AlRhO3 (R3c), temperature: 300, grain: 20; Boltzmann equation in PET-MAD, on a structure that the potential relaxed and DFT didn't; off-diagonal fraction κOD/κL at 300 K (phonon Boltzmann transport, MLFF) 1 %; MLIP-BTE ratio of four-phonon to total scattering for heat-conducting modes at T = 300 K 2 %; phonon mean free path at 50% cumulative lattice thermal conductivity at 300 K (BTE, machine-learning potential) 93.4 nm; mean phonon thermal conductivity κph at 300 K and 20 nm grain size from the Boltzmann transport equation with a machine-learned interatomic potential 8.5 W m⁻¹ K⁻¹
RbSb(BF₄)F₃ (R3, rhombohedral); r2SCAN; ΔEf -2.89 eV/atom
VOBr (P4/mmm, tetragonal); r2SCAN+rVV10; net magnetization 0.00 μB per atom
rhombohedral Sb₂Te₃; r2SCAN+D4; volume 33.1 A^3/atom; vs expt.: volume = 31.24 Å³/atom (diffraction)
beta-Cu₂HgI₄ (I4̄2m, tetragonal); r2SCAN+rVV10; net magnetization 0.00 μB per atom
MoSi2P4 (P63/mmc); HSE06; calculated Eg 1.14 eV
NaSrBiI₂ (P4/nmm, tetragonal); r2SCAN+rVV10; ΔEf -1.40 eV/atom
Lu₃Ir (Pnma, orthorhombic); r2SCAN+rVV10; ΔEf -0.65 eV/atom